1. InGaAlP3 (Cc): r2SCAN (remark: doubtful) effective mass of electrons 0.37 mₑ
2. Cu2S3 (Fdd2): HLE17 calculated bandgap energy 0.9 eV
3. CaVO2 (R-3m): RPA@r2SCAN (remark: not the ground state) heat of formation -2.6 eV/atom
4. Y2CuAl3 (P3m1): MACE-MPA-0 (machine-learned potential) heat of formation -0.4 eV/atom
5. A15 Ta3Au, (001)-plane biaxial strain: +1%: LDA cell volume per atom 17 Å3/atom; vs observed: unstrained Ta3Au (Pm-3n): volume 17.78 Å³/atom (diffraction)
6. Cd2Al2SiGeN6 (P1): PBEsol mh* (harmonic average over directions) 1.626 mₑ, G_VRH 93.62 GPa, aggregate Young's modulus Y (VRH) 240.1 GPa, highest Gamma-point phonon wavenumber of the calculated cell 872.7 cm-1, mixing enthalpy with respect to P21 CdAlSiN3 and P21 CdAlGeN3 2.321 meV atom⁻¹, νH 0.282
7. RbBa2SbO (P4/mmm): MGGAC calculated lowest direct band-gap energy E_dir 0.823 eV
8. Mg3HfTi2Ir3Ga3 (Imm2): r2SCAN (remark: doubtful) effective mass of electrons 2.28 mₑ
9. MgAg2Se4 (I4_1/a): LDA heat of formation -0.2 eV/atom
10. CaScCu2Sn2 (P-3m1): PBEsol bulk modulus 66 GPa
11. Pt2CuIn (I4/mmm): HISS+SOC mean density of states in a window of roughly ±0.2 eV centred on EF 0.216 states/eV per atom, mean Fermi velocity ⟨vF⟩ 12.00 10⁵ m/s
12. MgZnAl (I4mm): PET-MAD-S 1.6 (machine-learned potential) C44 22.56 GPa, νH 0.292, longitudinal wave speed cL in a polycrystal 5.046 km/s, speed of sound (shear waves, polycrystal) 2.734 km/s, Debye temperature from elastic constants 352.5 K
13. LaTeSe2O (P4/nmm): SevenNet-l3i5 (machine-learned potential) (remark: without LO-TO splitting) ω_max(Γ) 417 cm-1
14. AgPS (Pnma), P = 1.5 GPa: PBEsol cell volume per atom 20 Å3/atom
15. Na2MgTiSe4 (I-4), P = 1 GPa: DD-r2SCANH calculated bandgap energy 3.6 eV
16. Mg6TeS5 (Pm): EV93 mh* (harmonic average over directions) 0.646 mₑ